C6H12CuN2O4 (P21/c): theory against experiment

Volume: calculated: r²SCAN+rVV10 7.97 Å³/atom | experiment: 8.45 Å³/atom (123 K, diffraction)